Simulation summary

CdSe (P63/mmc) | MS2 (remark: doubtful: it includes the strain energy of another functional's geometry) | formation energy from the elements -0.5 eV/atom [experiment: CdSe (α (hexagonal), P63mc): formation enthalpy -136 kJ/mol, or -0.705 eV/atom (298 K)]
NiAs-type SnCu (P63/mmc), +2.4% biaxial strain in the (0001) plane, other dimensions held | PBE+D3(BJ)+SOC | average DOS within approximately ±0.2 eV of the Fermi level 0.328 states/eV per atom | ⟨vF⟩ 11.01 10⁵ m/s | E_strain 13.40 meV/atom | ⟨σ∥⟩ (tension positive) 4.616 GPa
rocksalt HfN (Fm-3m), +2.4% biaxial strain in the (110) plane | PET-MAD-S 1.6 (machine-learned potential) | volume per atom 12 Å³/atom [experiment: unstrained HfN (Fm-3m): volume 11.53 Å³/atom (diffraction)]
zincblende BeSe (F-43m), +0.75% uniaxial strain along [111] | GFN1-xTB (tight binding) | E_strain 0.584 meV/atom | σ_uniaxial (tensile > 0) 1.469 GPa